DFT results

When LiCl in Pm-3m is calculated with PBE+D3, the cell volume per atom is 17.5 A^3/atom. Measurements on LiCl (Fm-3m) find a volume of 17.00 Å³/atom (diffraction).
We ran PET-OMAD-S (machine-learned potential) on a sheet of tin monoxide (remark: doubtful: it relaxed to a cell whose proportions differ from the given one's by over 8%; without LO-TO splitting) and found that its ω_max(Γ) is 564 1/cm.
We ran r2SCAN on MoCoSi in F-43m (-3% biaxial strain in the (001) plane) and found that its electronic density of states near the Fermi level (within about 0.2 eV) is 0.930 states/eV per atom, its ⟨v_F⟩ is 2.192 10⁵ m/s, its spin polarization around the Fermi energy is 83.37 % and its highest spin magnetic moment among all atomic sites is 0.492 Bohr magnetons.
We ran PBE on LaBiAl2O6 in P4/mmm (on the lattice of LaYAl2O6) and found that its m_e* is 0.42 mₑ.